Simulation summary

Calculations on Si2CSn (space group Fmm2) (+1% uniaxial strain along [001]) with PET-OMat-S (machine-learned potential) yield a volume of 19.1 Å³ per atom.
Calculations on trigonal ordered Mg0.5Zn0.5Se (space group No. 156) with DFT (PBE) yield a volume of 25.3 Å³ per atom.
With vdW-DF-C09, we obtain for tetragonal intermetallic TiCd (space group No. 129) (+1% (001) biaxial strain) a volume of 18.3 Å³ per atom. Experimentally, unstrained TiCd (P4/nmm) has a volume of 18.88 Å³/atom (diffraction).
Calculations on Cd2ZnS3 (space group P3m1) with Stillinger-Weber (force field) yield a volume of 23.0 Å³ per atom.
With r2SCAN meta-GGA, we obtain for rocksalt barium sulfide (space group No. 225) (+0.75% (111) biaxial strain) a volume of 33.4 Å³ per atom. Experimentally, unstrained BaS (Fm-3m) has a volume of 32.58 Å³/atom (diffraction).
With DFT (PBEsol), we obtain for tetragonal intermetallic CoPtIrAl3 (space group No. 99) a volume of 13.0 Å³ per atom.
With WC, we obtain for wurtzite boron nitride a volume of 6.0 Å³ per atom. Experimentally, BN (F-43m) has a volume of 5.91 Å³/atom (diffraction).
Calculations on orthorhombic tantalum arsenide (space group No. 43) with DFT (PBEsol) yield a volume of 17.1 Å³ per atom.
With PET-OMAD-S (machine-learned potential), we obtain for tetragonal ordered LiBr0.5Cl0.5 (space group No. 123) a volume of 18.1 Å³ per atom.
Calculations on tetragonal barium trisulfide (space group No. 113) (-3% (110) biaxial strain) with DFT (PBEsol) yield a volume of 22.7 Å³ per atom. In the lab, unstrained BaS3 (P21212) shows a volume of 24.16 Å³/atom (diffraction).
With PET-OMat-S (machine-learned potential), we obtain for tetragonal mercury zinc sulfide (HgZn2S3) (space group No. 119) a volume of 22.3 Å³ per atom.
Calculations on antifluorite diberyllium boride with PET-OMAD-S (machine-learned potential) yield a volume of 7.9 Å³ per atom. As measured, it has a volume of 8.49 Å³/atom (diffraction).